Simulation summary

HSE06@PBE run on SnHfSr2O6 (space group P4/m, #83), on the lattice of Sr2HfPbO6 finished: calculated electronic band gap = 4.40 eV
DFT-LDA run on WTa6B7 (space group C2/m, #12) finished: volume per atom = 11.5 Å3/atom
GGA-PBE run on Ca2Zn3O5 (space group Immm) finished: ρ = 4.782 g/cm³, avg. NN distance rNN = 2.092 angstrom, lattice constant a = 3.206 angstrom, b = 4.243 angstrom, length of lattice vector c = 18.19 angstrom, average distance from the Zn site to the atoms in its nearest-neighbour shell = 2.059 angstrom
PET-OMAD-S (machine-learned potential) run on Al5B2As7 (space group R3m) finished: lowest Γ-point phonon frequency excluding acoustic modes (imaginary reported as negative) = 37.99 cm-1
SevenNet-0+D3(BJ) (machine-learned potential) run on GeSi2N4 (space group Pm, #6), -2% uniaxial strain along [001] finished: volume per atom = 11.0 Å3/atom
SevenNet-l3i5 (machine-learned potential) run on ZrGeO4 (space group P2_1, #4) (remark: doubtful) finished: enthalpy of formation = -2.38 eV per atom
r²SCAN run on Cs2PbSnBr6 (space group Fm-3m), +0.8% uniaxial strain along [001] finished: volume per atom = 40.9 Å3/atom
WC run on AlScO3 (space group R3c, #161), -3.6% uniaxial strain along [0001] finished: calculated electronic band gap = 4.53 eV
GGA-PBEsol run on Ga3InO6 (space group R-3, #148), R-3 order with 50% unlike pairs finished: volume per atom = 10.5 Å3/atom
DFT-LDA run on Tl (space group P63/mmc) finished: volume per atom = 27.9 Å3/atom; vs observed: volume 28.04 Å³/atom (5 K, diffraction)
GGA-PBE run on Al9FeMg3As5 (space group P-62m, #189) finished: volume per atom = 17.9 Å3/atom
GGA-PBE run on ZnHgSSe (space group P3m1, #156), -4.5% biaxial strain in the (0001) plane finished: energy difference ΔE with respect to the unstrained lattice = 29.74 meV per atom, average in-plane stress (σxx + σyy)/2 (tensile > 0) = -4.310 GPa
GGA-PBE run on TiTaN2 (space group Imm2, #44), on the lattice of TaVN2 finished: calculated electronic band gap = 0.00 eV
PET-MAD-S 1.6 (machine-learned potential) run on C54-TiSi2 finished: volume per atom = 13.9 Å3/atom; vs observed: volume 14.14 Å³/atom (diffraction)
GGA-PBE run on Cd7S5Se2 (space group R3m, #160), -3% biaxial strain in the (0001) plane finished: calculated Eg^dir = 0.436 eV
EAM (force field) run on TiTaAl2 (space group P3m1), -2.4% biaxial strain in the (0001) plane (remark: doubtful: it relaxed to a cell whose proportions differ from the given one's by over 8%) finished: energy difference ΔE with respect to the unstrained lattice = 13.17 meV per atom, average in-plane stress (σxx + σyy)/2 (tensile > 0) = -5.441 GPa
MACE-MPA-0 (machine-learned potential) run on 9R-BaMnO3 (space group R-3m) (remark: not the ground state) finished: volume per atom = 13.8 Å3/atom; vs observed: volume 12.93 Å³/atom (diffraction)
r²SCAN run on Al3Sc2YN6 (space group C2/m, #12), -1% biaxial strain in the (001) plane finished: calculated electronic band gap = 1.36 eV
GGA-PBE run on NbTaLi2S6 (space group R-3, #148), -1% uniaxial strain along [0001] finished: density of states N(E) averaged over approximately EF ± 0.2 eV = 0.050 states/eV per atom
GGA-PBEsol run on InAl3N4 (space group P3m1), -1% biaxial strain in the (0001) plane (remark: without LO-TO splitting) finished: maximum zone-center phonon frequency (no LO-TO splitting) = 818 cm-1
GGA-PBE run on RhSi (space group P2_1/c, #14), -2.25% biaxial strain in the (001) plane finished: lattice constant a = 4.504 angstrom, b = 4.493 angstrom, length of lattice vector c = 5.708 angstrom, ρ = 8.213 g/cm³, avg. NN distance rNN = 2.402 angstrom, shortest Rh nearest-neighbour distance = 2.402 angstrom; vs observed: RhSi (P21/c): a = 4.589, b = 4.573, c = 5.524 Å (powder, on the paper's own axes); unstrained RhSi (cubic, P213): density 8.513 g/cm³
r²SCAN run on CrSe2 (space group P-3m1), +1.5% biaxial strain in the (0001) plane finished: density of states N(E) averaged over approximately EF ± 0.2 eV = 0.492 states/eV per atom, Fermi-surface average of vF = 4.799 10⁵ m/s, spin polarization near the Fermi level = 49.93 %, largest atomic spin magnetic moment = 2.869 μ_B
SevenNet-l3i5 (machine-learned potential) run on Cu10HfSr (space group P6/mmm, #191) finished: Hill shear modulus = 36.15 GPa, polycrystalline Young's modulus (Hill) = 97.71 GPa, C11 = 152.7 GPa, C12 = 87.19 GPa, C13 = 81.94 GPa, C33 = 180.0 GPa
r²SCAN run on Hg4S3Se (space group P3m1, #156) finished: volume per atom = 26.9 Å3/atom
DFT-LDA run on AlGa2InO6 (space group Cm, #8), +3% uniaxial strain along [010] finished: calculated Eg^dir = 2.072 eV
AM05 run on NiAuSeTe (space group R3m, #160), at 12 GPa finished: Fermi-surface average of vF = 6.642 10⁵ m/s
WC run on Al3GaN4 (space group P3m1, #156), -0.8% uniaxial strain along [0001] finished: energy difference ΔE with respect to the unstrained lattice = 0.697 meV per atom, axial stress under uniaxial loading (tensile positive) = -2.576 GPa
GGA-PBEsol run on TaAlSr2O6 (space group P4/mmm, #123) finished: Hill shear modulus = 118.5 GPa, polycrystalline Young's modulus (Hill) = 291.9 GPa, C11 = 380.1 GPa, C12 = 95.46 GPa, C13 = 99.34 GPa
PBE+D2 run on CaNa2NI (space group P4/mmm, #123), -3% uniaxial strain along [100] finished: energy difference ΔE with respect to the unstrained lattice = 4.092 meV per atom, axial stress under uniaxial loading (tensile positive) = -2.012 GPa
AM05 run on NbTi3C4 (space group Pmmm), -1.2% biaxial strain in the (001) plane (remark: doubtful: the k-mesh, or the interpolation on it, may be too coarse) finished: density of states N(E) averaged over approximately EF ± 0.2 eV = 0.241 states/eV per atom
DFT-LDA run on AlGaN2 (space group P3m1, #156), +2% uniaxial strain along [0001], other dimensions held finished: electron band mass = 0.26 m₀
WC run on AsCuS2 (space group P3m1, #156) finished: C13 = 67.70 GPa, C33 = 148.8 GPa, C44 = 26.38 GPa, νH = 0.338, longitudinal acoustic velocity (polycrystalline average) = 5.393 km/s, vt (polycrystal) = 2.665 km/s